First-principles data

orthorhombic CuNiRuTa (No. 47); r2SCAN; calculated E_gap: 0.00 eV
rhombohedral AlIn₃N₅Sc (No. 160), +3% axial strain in the [11̄00] direction; PBEsol; volume: 14.4 Å³ per atom
RbBrF2 (P63/mmc), +0.75% shear strain between [0001] and [1-100]; PET-OMat-S (machine-learned potential); strain energy: -0.002 meV/atom; τ: -0.007 GPa
rhombohedral Ca₃Ga₂SrZn₆ (No. 160); r2SCAN+SOC; formation energy per atom: -0.31 eV atom⁻¹
monoclinic Mg₂Na₂SnTe₄ (No. 12); r2SCAN; calculated minimum direct band gap: 1.330 eV
orthorhombic Ca₄F₄SeTe (No. 65), biaxial ε∥ = +2%, (001) plane; GLLB-SC; calculated E_gap: 3.96 eV
tetragonal AlV₃ (No. 123); WC (remark: without LO-TO splitting); highest optical phonon frequency at Γ: 333 1/cm
HP-bismuth oxide (No. 159), biaxial ε∥ = -0.8%, (0001) plane; PBEsol; strain energy: 0.819 meV/atom; average in-plane stress (tensile positive): -1.104 GPa
orthorhombic vanadium dioxide (VO₂) (No. 58), at the lattice parameters of MnO₂; LDA; density of electronic states g(E) within roughly 0.2 eV on either side of the Fermi level: 0.521 states/eV per atom; degree of spin polarisation around EF: 81.16 %; maximum local spin moment: 1.086 μB
rhombohedral CV₂Zn₂ (No. 166); PBEsol (remark: without LO-TO splitting); highest optical phonon frequency at Γ: 747 1/cm
orthorhombic AgF₃K₂ (No. 71); r2SCAN; CBM effective mass: 0.59 m_0
WZ indium phosphide, -2.4% axial strain in the [112̄0] direction; MACE-MPA-0 (machine-learned potential); strain energy: 3.682 meV/atom; uniaxial stress (tension positive): -1.859 GPa
tetragonal HfSnTiW (No. 99); PET-OMat-S (machine-learned potential); VRH shear modulus G: 52.33 GPa; Hill-averaged Young's modulus: 139.2 GPa; single-crystal elastic constant C11: 203.7 GPa; single-crystal elastic constant C12: 114.0 GPa; single-crystal elastic constant C13: 109.3 GPa; single-crystal elastic constant C33: 162.3 GPa
SnPbSi2O8 (Cmm2); r2SCAN; volume: 10.2 Å³ per atom
orthorhombic AgCNS, biaxial ε∥ = -3%, (001) plane; r2SCAN; volume: 20.0 Å³ per atom; vs lab value: unstrained AgCNS (Pnnm): volume 20.16 Å³/atom (diffraction)
orthorhombic Ga₆InP₇ (No. 44); B1WC; calculated E_gap: 2.24 eV
tetragonal CFeY₂Zn (No. 123), +3.6% axial strain in the [110] direction; HSE06; calculated E_gap: 0.00 eV
cubic Co₃FeMn₄ (No. 229); PBEsol; density of electronic states g(E) within roughly 0.2 eV on either side of the Fermi level: 0.999 states/eV per atom; degree of spin polarisation around EF: 80.91 %; VRH shear modulus G: 110.6 GPa; Hill-averaged Young's modulus: 286.1 GPa; single-crystal elastic constant C11: 319.8 GPa; single-crystal elastic constant C12: 186.6 GPa
tetragonal MgZnZr (No. 129), biaxial ε∥ = +1.2%, (001) plane; LDA; density of electronic states g(E) within roughly 0.2 eV on either side of the Fermi level: 0.626 states/eV per atom; average in-plane stress (tensile positive): 1.150 GPa
shandite-type In₂Ni₃Se₂, biaxial ε∥ = -2.25%, (112̄0) plane; HSE06; density of electronic states g(E) within roughly 0.2 eV on either side of the Fermi level: 0.255 states/eV per atom; strain energy: 8.128 meV/atom; average in-plane stress (tensile positive): -3.397 GPa
trigonal Cu₃RbSSe (No. 156); PET-OMAD-S (machine-learned potential); formation energy per atom: -0.42 eV atom⁻¹
trigonal NaRhS₂ (No. 164); HSE06; calculated E_gap: 2.14 eV
monoclinic AlGa₃N₂P₂ (No. 8); PBEsol; wavenumber of the lowest-lying optical phonon at the Brillouin zone centre (negative if imaginary): 77.99 1/cm
tetragonal AsNbP (No. 129); OFR2 (remark: doubtful: it includes the strain energy of another functional's geometry); formation energy per atom: -0.56 eV atom⁻¹
TiCu2Al (Fm-3m), +3% uniaxial strain along [110]; HSE06; volume: 13.7 Å³ per atom; vs lab value: unstrained TiCu2Al (Fm-3m): volume 13.66 Å³/atom (diffraction)
Sr2MgTe3 (P-3m1); r2SCAN; theoretical density: 4.787 g/cm³; mean nearest-neighbour (NN) spacing: 3.188 Å; a-axis length: 4.556 Å; c-axis lattice parameter: 11.24 Å; ⟨d⟩ from the Te site to its 6 NNs: 3.233 Å
tetragonal Fr₂I₅NbSe (No. 107); HSE06; CBM effective mass: 1.12 m_0
Ba2Ag3In (Cm); PBEsol (remark: without LO-TO splitting); highest optical phonon frequency at Γ: 129 1/cm
rhombohedral Ag₃AsNa₃Sb (No. 160); BLYP; harmonic mean of the directional hole effective masses: 0.398 m_0; energy relative to the composition-weighted average of Na₃Ag₃Sb₂ and Na₃Ag₃As₂ in their R3̄m forms: 2.139 meV/atom
tetragonal Al₄GaSb₅ (No. 119); r2SCAN; harmonic mean of the directional hole effective masses: 0.214 m_0; VRH shear modulus G: 32.97 GPa; Hill-averaged Young's modulus: 82.58 GPa; single-crystal elastic constant C11: 105.8 GPa; single-crystal elastic constant C12: 21.22 GPa
YTiC (P4/nmm), on the lattice of YTiO; PBEsol+DMFT; maximum dynamically screened moment of a d shell in the paramagnetic state: 0.196 μB; largest instantaneous d-shell moment m_inst: 1.562 μB; mass enhancement factor: 1.190
trigonal Hg₂Mg₂SeTe₃ (No. 156); PBEsol (remark: without LO-TO splitting); highest optical phonon frequency at Γ: 267 1/cm